* TiSn₂O₆ (P4₂/mnm): DFT (r2SCAN) volume 11.5 Å³/atom
* Nb₁₄S₅ (Pnma): DFT (r2SCAN) volume 16.4 Å³/atom; vs experiment: volume = 16.24 Å³/atom (diffraction)